When Co21Ga2B6 in Fm-3m is calculated with r2SCAN, the magnetic moment is 0.90 μB/atom.
When Mo2NiO6 in Pbcn is calculated with HSE06, the magnetic moment is 0.00 μB/atom.
We ran r2SCAN+rVV10 on Sn2Al2CuP5 in I4/mmm and found that its ΔH_f is -0.06 eV/atom.
When VLiO2 in I4_1/amd is calculated with r2SCAN+U, the maximum local magnetic moment is 1.51 Bohr magnetons and the net magnetization is 0.00 T.
When Pd3FeSi2 in P2_1/m is calculated with PBEsol, the maximum local magnetic moment is 1.61 Bohr magnetons, the net magnetization is 0.00 T, the spin polarization ratio at the Fermi energy (absolute value) is 0.00 % and the E(lowest non-FM order) − E(FM) is -10 meV per magnetic atom.
When MoFeCsO5 in P2_1 is calculated with r2SCAN, the ΔH_f is -2.03 eV/atom.
When FeB2 in Pmmn is calculated with r2SCAN, the magnetic moment is 0.00 μB/atom.
When cubic diamond (C) is calculated with r2SCAN+rVV10, the ΔH_f is 0.07 eV/atom. Experimentally, it has a formation enthalpy of 1.9 kJ/mol (diamond, from graphite).
We ran r2SCAN+U on TiNiSiO5 in P2_1/c and found that its calculated electronic band gap is 3.21 eV.
We ran r2SCAN on ZrPtAg2O5 in C2/m and found that its ΔH_f is -1.43 eV/atom.
When the (210) surface of Ba5Bi2O2 in P4/mmm is calculated with r2SCAN+rVV10, the surface formation energy is 0.61 J/m2.
When Fe5Si3 in I4_1/amd is calculated with r2SCAN, the G is 155 GPa and the E-modulus is 391 GPa. In the lab, Fe5Si3 (P63/mcm) shows a Young's modulus of 225 GPa (polycrystal, 273 K, flexural resonance).